Simulation summary

Within GGA-PBEsol, Mn₃Pt (P-4m2, no. 115) (uniaxial strain ∥ [100]: +0.8%) is found to have a cell volume per atom of 12.6 Å^3/atom. In the lab, unstrained Mn3Pt (Pm-3m) shows a volume of 14.08 Å³/atom (diffraction).

Ba5N4 (Cmce) was studied in r²SCAN, where its cell volume per atom equals 22.6 Å^3/atom.

Ba₂BiI (R-3m, no. 166) was studied in SCAN+rVV10, where its cell volume per atom equals 45.9 Å^3/atom.

Within SevenNet-0 (machine-learned potential), BaRh3Sn2 (P6/mmm) (-2% biaxial strain in the (11-20) plane) is found to have a cell volume per atom of 21.2 Å^3/atom.